DFT results

Crystal & Space group & System & experiment & Functional & Remark & Result \\
\hline
CaO$_3$ & Aea2 & - & - & r2SCAN+U+rVV10 & - & net moment 0.0 μB/atom \\
Mg3WO6 & P21/c & (11-1) surface & - & DFT (r2SCAN) & - & surface energy 1.3 J/m2 \\
As$_4$PbSiZn$_2$ & I$\bar{4}$ & - & - & hybrid DFT (HSE06) & - & calculated band gap 0.7 eV \\
AgCuHgSiS4 & I-4 & - & - & Boltzmann equation in r2SCAN+rVV10 & - & share of the lattice thermal conductivity that is tunnelling between modes at 300 K by the Boltzmann equation in r2SCAN 19.62 %; ratio of the lattice thermal conductivity in r2SCAN with dispersion forces at 300 K in the best direction to that in the worst 1.75; lattice thermal conductivity in r2SCAN with dispersion forces at 300 K in the worst direction 0.47 W/(m K); mean width of the phonons, as a share of their frequency, in r2SCAN with dispersion forces at 300 K 4.9 %; mean lattice thermal conductivity at 300 K by the Boltzmann equation in r2SCAN 0.71 W/(m K) \\
AlO$_5$Ti$_2$ & Cmcm & - & - & r2SCAN+U & without LO-TO splitting & top optical phonon 810 cm-1 \\
AlCrMgS$_4$ & Pnma & - & - & DFT (r2SCAN) & - & bulk modulus 72 GPa \\
CaGa$_4$O$_7$ & C2/c & - & - & Boltzmann equation in r2SCAN & - & share of the lattice thermal conductivity that is tunnelling between modes at 300 K by the Boltzmann equation in r2SCAN 6.76 %; ratio of the best direction's lattice thermal conductivity to the worst's at 300 K by the Boltzmann equation in r2SCAN 1.59; lattice thermal conductivity in its worst direction at 300 K by the Boltzmann equation in r2SCAN 6.01 W/(m K); mean width of the phonons, as a share of their frequency, in r2SCAN at 300 K 1.3 %; mean lattice thermal conductivity in r2SCAN at 300 K 7.21 W/(m K) \\
AgScSe$_2$ & P2$_1$2$_1$2$_1$ & - & - & derived from AMSET without the carriers' screening of phonons (r2SCAN's bands fitted to HSE06's, with spin-orbit coupling), and from the phonons' Boltzmann equation (r2SCAN) & - & peak figure of merit with holes at 600 K for the lattice scaled from 300 K 0.354 \\
CCuFKO$_3$ & Pmc2$_1$ & - & - & DFT (r2SCAN) & - & largest atomic moment 0.65 μB; magnetisation 0.00 T; lead of parallel spins over the best other order -64 meV per magnetic atom \\
Ba$_2$Hf$_7$O$_{16}$ & R$\bar{3}$ & - & - & hybrid DFT (HSE06) & - & lattice thermal conductivity along a at 300 K by the Boltzmann equation in HSE06 3.99 W/(m K); lattice thermal conductivity along b at 300 K by the Boltzmann equation in HSE06 3.99 W/(m K); lattice thermal conductivity along c at 300 K by the Boltzmann equation in HSE06 5.89 W/(m K); free path beyond which half of the heat is carried at 300 K by the Boltzmann equation in HSE06 30.4 nm; mean lattice thermal conductivity with one isotope of each element at 300 K by the Boltzmann equation in HSE06 4.63 W/(m K); share of the heat-carrying phonons' scattering that is by four-phonon collisions at 300 K by the Boltzmann equation in HSE06 7.5 % \\
InNTiZr & P6$_3$mc & temperature: 300 & - & hybrid DFT (HSE06) & without scattering by electrons; metallic, and in good metals electrons carry most of the heat; the lattice part leaves out scattering by electrons, so may be too high & lattice thermal conductivity in its best direction at 300 K by the Boltzmann equation in HSE06 22.53 W/(m K); mean lattice thermal conductivity with one isotope of each element at 300 K by the Boltzmann equation in HSE06 18.42 W/(m K); lattice thermal conductivity along a at 300 K by the Boltzmann equation in HSE06 22.53 W/(m K); lattice thermal conductivity along b at 300 K by the Boltzmann equation in HSE06 22.53 W/(m K); lattice thermal conductivity along c at 300 K by the Boltzmann equation in HSE06 6.58 W/(m K) \\
YBiO3 & R3c & - & YBiO3 (defective fluorite-type cubic, Fm-3m): smallest direct gap = 3.6 eV (film, spectroscopic ellipsometry and optical transmission) & HSE06 with spin-orbit coupling & - & share of the conduction edge's spins on one axis in HSE06 97 %; spin splitting at the conduction edge in HSE06 554 meV; band gap with spin-orbit coupling in HSE06 3.49 eV; spin splitting at the valence edge in HSE06 13 meV; linear coefficient of the conduction edge's spin splitting in HSE06 1.45 eV Å; overall share of the conduction edge's spins on one axis in HSE06 97 % \\